HSE06@PBE predicts that CdMgSe2 in P3m1 has a calculated smallest direct gap of 2.238 eV.

In experiments on In (I4/mmm), the band gap is 0 eV (a metal, no gap). PBE+D3(BJ) gives indium (In) in I4/mmm a calculated band gap of 0.00 eV.

PBE gives TiHf3N4 in Pm-3m an enthalpy of formation of -1.85 eV/atom.

LDA gives chalcopyrite lithium gallium telluride in I-42d (at 2 GPa) a CBM effective mass of 0.42 m_0.

In the lab, CuY (Pm-3m) shows a = 3.477 Å (CsCl type). PBEsol predicts that B2 CuY has a mass density of 6.303 g/cm^3, an average nearest-neighbor distance ⟨d_NN⟩ of 2.966 angstrom, an a-axis lattice constant of 3.425 angstrom and an avg. NN distance at the Cu site (8 neighbors) of 2.966 angstrom.

As measured, CdSe (P63mc) has an electron mass of 0.13 m_e (mean value). r²SCAN+D3(BJ) gives wurtzite cadmium selenide a CBM effective mass of 0.10 m_0.

PBE predicts that Mg3NF3 in Pm-3m (+2.4% biaxial strain in the (111) plane, other dimensions held) has a strain energy E_s of 10.23 meV/atom and an average in-plane stress (σ_xx + σ_yy)/2 (tensile > 0) of 5.811 GPa.

r2SCAN predicts that AlIn3 in I4/mmm has a D(E) averaged from about 0.4 eV below to about 0.4 eV above E_F of 0.407 states/eV per atom.

PET-OMAD-S (machine-learned potential) predicts that CdZnSeTe in R3m has a G_VRH of 18.08 GPa, an E_Hill of 48.11 GPa, a second-order elastic constant C11 of 71.53 GPa, a second-order elastic constant C12 of 32.17 GPa, a second-order elastic constant C13 of 32.79 GPa and a second-order elastic constant C33 of 90.69 GPa.

r2SCAN predicts that NiRu2Al in F-43m (remark: doubtful: the cell is unstable against strain in DFT) has a second-order elastic constant C11 of 136.6 GPa, a second-order elastic constant C12 of 290.7 GPa and a second-order elastic constant C44 of 100.4 GPa.

PBEsol predicts that Cd3BaF8 in Pm-3m has a mass density of 5.973 g/cm^3, an average nearest-neighbor distance ⟨d_NN⟩ of 2.392 angstrom, an a-axis lattice constant of 5.585 angstrom, an average bond length from Cd to its 8 closest atoms of 2.377 angstrom and an average bond length from Ba to its 8 closest atoms of 2.552 angstrom.

In the lab, unstrained GaSb (cubic, F-43m) shows an electron mobility of 5000 cm²/(V s) (300 K) and a hole mobility of 850 cm²/(V s) (300 K). PBEsol on HSE06 bands + spin-orbit coupling gives gallium antimonide (GaSb) ((110)-plane biaxial strain: +1.5%) a spherically averaged electron mobility μ_n (300 K) of 46380 cm²/(V s), an electron mobility at room temperature averaged over directions in the strained plane of 44650 cm²/(V s), an electron mobility μ_⊥ (perpendicular to the strained plane, T = 300 K) of 49830 cm²/(V s), a hole mobility μ_h at room temperature (averaged over directions) of 2473 cm²/(V s), an average μ_h in the strain plane at room temperature of 1124 cm²/(V s) and a mobility of holes along the normal to the strained plane at room temperature of 5171 cm²/(V s).

PBEsol gives antifluorite rubidium sulfide ((110)-plane biaxial strain: +1.2%) a lowest Γ-point phonon frequency excluding acoustic modes (imaginary reported as negative) of 80.23 1/cm, a Tr(κ_L)/3 at room temperature of 2.295 W/mK and an isotopically pure lattice thermal conductivity κ_pure at room temperature, averaged over x, y and z of 2.308 W/mK.

r2SCAN predicts that GaBAsSb in R3m has a calculated band gap of 0.88 eV.

r2SCAN gives Cu2Li in P6/mmm a B_0 of 86 GPa.

PBEsol predicts that NbMoRuC in P-6m2 has a volume of 13.1 Å³/atom.

HSE06 predicts that Al2PSb in P-4m2 (uniaxial strain ∥ [001]: -0.75%) has a calculated band gap of 1.22 eV.

Measurements on Ta2C (P-3m1) at ambient pressure find a volume of 13.77 Å³/atom (293 K, diffraction). LDA predicts that α-tantalum hemicarbide (at 9 GPa) has a volume of 12.9 Å³/atom.

rev-vdW-DF2 gives rock-salt ScSe in Fm-3m a D(E) averaged from about 0.2 eV below to about 0.2 eV above E_F of 0.619 states/eV per atom and a mean Fermi speed of 6.459 10⁵ m/s.

In experiments on ZnO (P63mc) at ambient pressure, the volume is 11.90 Å³/atom (293 K, diffraction). r2SCAN gives zinc oxide (ZnO) (at 4 GPa) a volume of 11.6 Å³/atom.

PBEsol predicts that A15 Mo3Si in Pm-3n has a B_0 of 270 GPa.

Measurements on Al (Fm-3m) at ambient pressure find a volume of 16.41 Å³/atom (diffraction). EAM (force field) predicts that aluminum (Al) (at 10 GPa) has a volume of 15.0 Å³/atom.

SevenNet-l3i5 (machine-learned potential) gives sodium (Na) in Im-3m (sheared by +2.25% between the [110] and [001] axes) a strain energy E_s of 0.249 meV/atom and a tangential stress of 0.097 GPa.

PBE+D3(BJ) predicts that AlBaSi in P-6m2 has a second-order elastic constant C13 of 22.43 GPa, a second-order elastic constant C33 of 79.36 GPa, a second-order elastic constant C44 of 39.57 GPa, a Poisson's ratio (Hill) of 0.187, a v_L (polycrystal) of 5.217 km/s and a transverse wave speed c_T in a polycrystalline solid of 3.235 km/s.